Computed values

DFT (r2SCAN) gives the yttrium cadmium fluoride Y2CdF8 [P21/c] a modulus of rigidity of 32 GPa and a modulus of elasticity in tension of 82 GPa.
HSE06+D3 gives InO(OH) [Pmn21] a theoretical energy gap of 3.71 eV. In the lab, it shows an optical gap of 3.7 eV (at an unstated temperature, by diffuse reflectance, on a powder).
DFT (r2SCAN) predicts that the Mg-Ag compound Mg3Ag5 [P2/m] has a net spin moment of 0.00 μB/atom.
r2SCAN+U gives Ba2Fe2As4O11 [I4/mcm] a volumetric mass density of 4.67 g/cm³ and an energy relative to competing phases of -21 meV per atom.
DFT (r2SCAN) predicts that the (11-1) surface of strontium zinc tantalum oxide Sr4Zn2Ta2O11 [Cm] (remark: may be polar) has an E_surf of 1.49 J/m2.
r2SCAN0 predicts that the lithium hafnium niobium oxide Li2HfNb6O11 [P-3m1] has a net spin moment of 0.00 μB/atom.
r2SCAN+rVV10 predicts that Mn2Sc2SiO12 [P-1] has an atomic volume of 16.0 Å³/atom.
DFT (r2SCAN) gives the (0001) surface of CuGeAsS [R3m] an E_surf of 0.33 J/m2.
DFT (r2SCAN) gives a H interstitial defect (H_i) in yttrium cobalt germanide Y3Co8Ge [P63/mmc] a binding energy of a single interstitial H atom of 0.34 eV, a ΔV on adding one H atom of 6.1 Å³, a change in total magnetic moment of the cell on adding one H atom of 0.82 Bohr magnetons and a decrease in total magnetic moment on adding one H atom of -0.82 Bohr magnetons.
DFT (r2SCAN) gives γ-Ca2GeO4 (121) an E_surf of 1.11 J/m2.
DFT (r2SCAN) predicts that the strontium tin fluoride SrSn3F12 [C2] has an atomic volume of 16.1 Å³/atom.
r2SCAN+U predicts that the copper vanadium oxide CuV2O6 [C2/c] (remark: the magnetic order is undecided) has a largest local moment of 0.66 Bohr magnetons, a Js of 0.09 T and an energy of the lowest non-ferromagnetic order relative to the ferromagnetic state of 0.0 meV per magnetic atom. When CuV2O6 (triclinic, P-1) is measured, the ordered moment is 0.72 μB (for Cu, 0 K, powder neutron diffraction with NMR extrapolation).
DFT-PBEsol predicts that MAX-phase Cr2GeC has a volumetric mass density of 7.22 g/cm³, an energy relative to competing phases of -4 meV per atom and a DOS at the Fermi level of 0.75 per eV per atom. Measurements on Cr2GeC (P63/mmc) find a density of 6.88 g/cm³.
DFT (r2SCAN) predicts that the Fe-Sn compound Fe6Sn23 [Fm-3m] has a theoretical energy gap of 0.00 eV.
r2SCAN+U gives Y2Cu2O5 [Pm] an atomic volume of 13.9 Å³/atom. When Y2Cu2O5 (Pna21) is measured, the volume is 13.14 Å³/atom (diffraction).
DFT (r2SCAN) gives the ytterbium nickel arsenide YbNi2As2 [P4/nmm] a formation energy of -0.78 eV/atom.